| formula | symmetry | case | measured | theory | remark | result |
|---|---|---|---|---|---|---|
| NbPtS$_{2}$Se$_{2}$ | P3m1, no. 156 | - | - | rev-vdW-DF2 | - | density of states N(E) averaged over approximately E$_{F}$ ± 0.2 eV 0.431 states/eV per atom; modulus of rigidity (Hill average) 28.72 GPa; Young's modulus (Voigt–Reuss–Hill average) 70.86 GPa; C$_{11}$ 144.1 GPa; C$_{12}$ 40.68 GPa; C$_{13}$ 20.83 GPa |
| α-Sn | - | - | C11 = 69 GPa (gray tin, 300 K), C12 = 33 GPa (inelastic neutron scattering data), C44 = 36.2 GPa (semiconducting form); Sn (I41/amd): shear modulus = 18.4 GPa (cast), Young's modulus = 55 GPa (polycrystal, rolled) | r²SCAN | - | density of states N(E) averaged over approximately E$_{F}$ ± 0.2 eV 0.027 states/eV per atom; modulus of rigidity (Hill average) 25.57 GPa; Young's modulus (Voigt–Reuss–Hill average) 64.15 GPa; C$_{11}$ 67.67 GPa; C$_{12}$ 31.53 GPa; C$_{44}$ 32.26 GPa |
| Pd$_{5}$PbSi | R3m, no. 160 | keeping the Pd$_{5}$PbGe lattice | - | GGA-PBEsol | - | density of states N(E) averaged over approximately E$_{F}$ ± 0.2 eV 0.504 states/eV per atom |
| FeCoSi$_{4}$ | R-3m, no. 166 | -2.4% uniaxial deformation along [1-100] | - | vdW-DF | - | density of states N(E) averaged over approximately E$_{F}$ ± 0.2 eV 0.647 states/eV per atom; total energy per atom referenced to zero strain 2.421 meV per atom; longitudinal stress in uniaxial tension (+) or compression (−) -2.447 GPa |
| ordered Hf$_{0.5}$Ti$_{0.5}$N | C2/m, no. 12 | - | - | GGA-PBEsol | - | density of states N(E) averaged over approximately E$_{F}$ ± 0.2 eV 0.394 states/eV per atom |
| PbZnSeTe | Fmmm, no. 69 | at 2 GPa | - | GGA-PBEsol | - | density of states N(E) averaged over approximately E$_{F}$ ± 0.2 eV 0.432 states/eV per atom |
| CoFe$_{2}$Ni | Cmmm, no. 65 | - | - | GGA-PBEsol | - | density of states N(E) averaged over approximately E$_{F}$ ± 0.2 eV 0.929 states/eV per atom; Fermi velocity averaged over the Fermi surface 2.905 10⁵ m/s; near-E$_{F}$ spin polarization -53.51 %; maximum site-projected spin moment 2.585 μB |
| AuAs$_{3}$ | P4/mmm, no. 123 | - | - | GGA-PBEsol | doubtful | density of states N(E) averaged over approximately E$_{F}$ ± 0.2 eV 0.435 states/eV per atom; Fermi velocity averaged over the Fermi surface 11.08 10⁵ m/s |
| Ge$_{2}$VSbTe$_{5}$ | P3m1, no. 156 | - | - | LDA | - | density of states N(E) averaged over approximately E$_{F}$ ± 0.2 eV 0.429 states/eV per atom; near-E$_{F}$ spin polarization 90.35 %; maximum site-projected spin moment 2.563 μB |
| Ag2Pb3 | P-3m1 | on the lattice of Ag2Sn3 | - | GGA-PBEsol | - | density of states N(E) averaged over approximately E$_{F}$ ± 0.2 eV 0.421 states/eV per atom |
| WGa$_{2}$B$_{2}$ | Imm2, no. 44 | - | - | r²SCAN | doubtful | density of states N(E) averaged over approximately E$_{F}$ ± 0.2 eV 0.060 states/eV per atom |
| CuSnF$_{6}$ | R-3, no. 148 | +2% uniaxial deformation along [0001] | - | GGA-PBE | - | density of states N(E) averaged over approximately E$_{F}$ ± 0.2 eV 0.517 states/eV per atom; near-E$_{F}$ spin polarization -100 %; maximum site-projected spin moment 0.756 μB |
| Fe$_{3}$PdN | Pm-3m, no. 221 | under biaxial strain of -2.4% in the (001) plane | - | GGA-PBE | - | density of states N(E) averaged over approximately E$_{F}$ ± 0.2 eV 0.874 states/eV per atom; near-E$_{F}$ spin polarization -60.70 %; maximum site-projected spin moment 2.688 μB; average in-plane normal stress (+ tensile, − compressive) -9.182 GPa |
| Pb$_{3}$SiGe$_{4}$ | P3m1, no. 156 | - | - | GGA-PBE | - | density of states N(E) averaged over approximately E$_{F}$ ± 0.2 eV 0.339 states/eV per atom |
| B$_{3}$SbP$_{4}$ | P-4m2, no. 115 | keeping the B$_{3}$AlP$_{4}$ lattice | - | GGA-PBE | - | density of states N(E) averaged over approximately E$_{F}$ ± 0.2 eV 0.379 states/eV per atom |
| Hf$_{5}$Al$_{2}$C$_{3}$ | R-3m, no. 166 | under biaxial strain of -3.6% in the (0001) plane | - | rVV10 | doubtful | density of states N(E) averaged over approximately E$_{F}$ ± 0.2 eV 0.292 states/eV per atom |
| Ga$_{4}$N$_{3}$Sb | P3m1, no. 156 | at 1 GPa | - | r2SCAN+rVV10 | - | density of states N(E) averaged over approximately E$_{F}$ ± 0.2 eV 0.128 states/eV per atom |
| ordered Mg$_{0.5}$Zn$_{0.5}$ | R-3m, no. 166 | - | - | r²SCAN | - | density of states N(E) averaged over approximately E$_{F}$ ± 0.2 eV 0.365 states/eV per atom; Fermi velocity averaged over the Fermi surface 11.99 10⁵ m/s |
| InBAsSb | R3m, no. 160 | keeping the GaBAsSb lattice | - | SCAN | - | density of states N(E) averaged over approximately E$_{F}$ ± 0.2 eV 0.306 states/eV per atom; Fermi velocity averaged over the Fermi surface 10.20 10⁵ m/s |
| FeMn3 | Pm-3m | - | - | GGA-PBE | doubtful | density of states N(E) averaged over approximately E$_{F}$ ± 0.2 eV 1.560 states/eV per atom; Fermi velocity averaged over the Fermi surface 2.957 10⁵ m/s; modulus of rigidity (Hill average) 145.9 GPa; Young's modulus (Voigt–Reuss–Hill average) 373.8 GPa; C$_{11}$ 408.1 GPa; C$_{12}$ 222.0 GPa |
| YSbTe$_{4}$ | P-6m2, no. 187 | - | - | GGA-PBEsol | - | density of states N(E) averaged over approximately E$_{F}$ ± 0.2 eV 0.592 states/eV per atom |
| PbMgS$_{2}$ | P-6m2, no. 187 | - | - | rev-vdW-DF2 | - | density of states N(E) averaged over approximately E$_{F}$ ± 0.2 eV 0.220 states/eV per atom |
| In$_{2}$SbAsSeTe$_{5}$ | Pm, no. 6 | - | - | r2SCAN+D3(BJ) | doubtful | density of states N(E) averaged over approximately E$_{F}$ ± 0.2 eV 0.198 states/eV per atom |
| TiTaC$_{2}$ | R-3m, no. 166 | +3.6% shear, axes [11-20] and [0001] | - | GGA-PBEsol | - | density of states N(E) averaged over approximately E$_{F}$ ± 0.2 eV 0.296 states/eV per atom; Fermi velocity averaged over the Fermi surface 6.718 10⁵ m/s; total energy per atom referenced to zero strain 9.840 meV per atom; shear component of the stress tensor 8.613 GPa |